Calculated properties

| Compound | Space group | Case | Method | κL,c (300 K, BTE, HSE06) [W/m·K] | lab value |
|---|---|---|---|---|---|
| GaTlSi2O6 | P1, no. 1 | temperature: 300 | hybrid DFT (HSE06) | 1.10 | - |
| Cs2HgSnTe4 | I-42m | temperature: 300 | hybrid DFT (HSE06) | 0.82 | - |
| ZnAl2SiN4 | I-42m | temperature: 300 | hybrid DFT (HSE06) | 72.08 | - |
| NaReN2 (sodium rhenium nitride) | P63/mmc, no. 194 | temperature: 300 | hybrid DFT (HSE06) | 8.43 | - |
| hexagonal Y2O2S | P-3m1, no. 164 | temperature: 300 | hybrid DFT (HSE06) | 11.61 | - |
| rutile GeO2 | - | temperature: 300 | hybrid DFT (HSE06) | 62.70 | GeO2 (P42/mnm): thermal conductivity = 52.9 W/(m K) (film, 1100 nm, along c, 300 K, time-domain thermoreflectance) |
| Be2B2O5 | P21 | temperature: 300 | hybrid DFT (HSE06) | 63.09 | - |
| Li2CuVSe2S2 | Cmm2 | temperature: 300 | hybrid DFT (HSE06) | 8.15 | - |
| B2OS2 | P-3m1, no. 164 | temperature: 300 | HSE06+D3 | 6.95 | - |
| In2LiPTe2 | I-4m2, no. 119 | temperature: 300 | hybrid DFT (HSE06) | 3.47 | - |
| Ba4Lu4HfO12 | P-3 | temperature: 300 | hybrid DFT (HSE06) | 3.47 | - |
| monoclinic AlGaO3 | C2/m, no. 12 | temperature: 300, grain: 20 | hybrid DFT (HSE06) | 22.86 | - |